Simulation summary

At the r2SCAN level, Pt$_2$Ra$_2$Na (space group R-3m, rhombohedral) shows a volume per atom of 39 A^3/atom.
At the PBEsol level, Mg$_7$CaB$_2$ (space group P3m1, trigonal) shows a volume per atom of 19 A^3/atom.
At the r2SCAN level, IrSc$_6$Te$_2$ (space group P-62m, hexagonal) shows a volume per atom of 22 A^3/atom.
According to r2SCAN+D4, BSeBr (space group P2$_1$, monoclinic) has a volume per atom of 26 A^3/atom.
At the HSE06 level, columbite-type Nb$_2$MgO$_6$ shows a volume per atom of 11 A^3/atom. Measurements on it find a volume of 11.31 Å³/atom (diffraction).
According to r2SCAN+rVV10, NH$_4$VO$_3$ (space group Pbcm, orthorhombic) has a volume per atom of 9 A^3/atom.
According to r2SCAN+rVV10, LiYF4 (space group I41/a) has a volume per atom of 12 A^3/atom. In experiments on LiYF4 (I41/a), the volume is 11.93 Å³/atom (diffraction).
At the HSE06 level, YLiRb$_2$F$_6$ (space group Fm-3m, cubic) shows a volume per atom of 16 A^3/atom.
According to r2SCAN, Nb$_2$SiAs (space group P6$_3$/mmc, hexagonal) has a volume per atom of 18 A^3/atom.
At the r2SCAN level, Rh2InH2 (space group I4/mmm) shows a volume per atom of 10 A^3/atom.
At the r2SCAN level, Mn$_3$As$_4$ (space group C2/m, monoclinic) shows a volume per atom of 18 A^3/atom.
According to r2SCAN, Ba$_2$NCl (space group R-3m, rhombohedral) has a volume per atom of 28 A^3/atom.
According to r2SCAN, CrMn$_2$O$_6$ (space group P-31m, trigonal) has a volume per atom of 9 A^3/atom.
According to r2SCAN+rVV10, TlSbP$_2$Se$_6$ (space group Pc, monoclinic) has a volume per atom of 27 A^3/atom.
According to PBEsol, ZnMg$_2$Ca$_2$ (space group I4/mmm, tetragonal) has a volume per atom of 26 A^3/atom.
At the r2SCAN level, orthorhombic ZnSiN$_2$ shows a volume per atom of 10 A^3/atom.
At the HSE06 level, Ca3In2N4 (space group Pnnm) shows a volume per atom of 15 A^3/atom.
According to r2SCAN, Ni$_3$B (space group Pnma, orthorhombic) has a volume per atom of 9 A^3/atom. Experimentally, it has a volume of 9.48 Å³/atom (293 K, diffraction).
According to r2SCAN, SnRbF$_3$ (space group P2$_1$/m, monoclinic) has a volume per atom of 22 A^3/atom. In experiments on SnRbF3 (P21/c), the volume is 20.64 Å³/atom (296 K, diffraction).
According to r2SCAN+rVV10, Cd$_2$CaP$_2$ (space group P-3m1, trigonal) has a volume per atom of 22 A^3/atom. When Cd2CaP2 (P-3m1) is measured, the volume is 22.28 Å³/atom (diffraction).
At the r2SCAN level, PbAg$_4$P$_{10}$ (space group R3m, rhombohedral) shows a volume per atom of 21 A^3/atom.
According to vdW-DF-cx, BaKTeBr (space group R3m, rhombohedral) has a volume per atom of 40 A^3/atom.
According to r2SCAN+rVV10, Pb$_3$CN$_2$S$_2$ (space group C2/m, monoclinic) has a volume per atom of 22 A^3/atom.
According to r2SCAN, TaLi$_3$O$_4$ (space group C2/m, monoclinic) has a volume per atom of 9 A^3/atom. Measurements on TaLi3O4 (C2/c) find a volume of 9.43 Å³/atom (293 K, diffraction).
According to r2SCAN+rVV10, AlHgAu$_7$Cu$_2$O$_2$ (space group P3m1, trigonal) has a volume per atom of 15 A^3/atom.
At the r2SCAN level, TiOF$_2$ (space group P1, triclinic) shows a volume per atom of 14 A^3/atom.
According to PBEsol, MgIrPtAl (space group F-43m) has a volume per atom of 14 A^3/atom.
At the r2SCAN+rVV10 level, AgO (space group Fm-3m, cubic) shows a volume per atom of 12 A^3/atom. In the lab, AgO (C2/c) shows a volume of 13.31 Å³/atom (diffraction).
According to r2SCAN+rVV10, orthorhombic K2TiO2F2 (space group Fmm2) has a volume per atom of 14 A^3/atom.
At the r2SCAN+rVV10 level, InCsBr$_2$Cl (space group I4/mmm, tetragonal) shows a volume per atom of 35 A^3/atom.
According to r2SCAN, SnAg$_2$TeI$_2$ (space group R3m, rhombohedral) has a volume per atom of 35 A^3/atom.
According to r2SCAN, FeCaNaF$_6$ (space group P3, trigonal) has a volume per atom of 12 A^3/atom.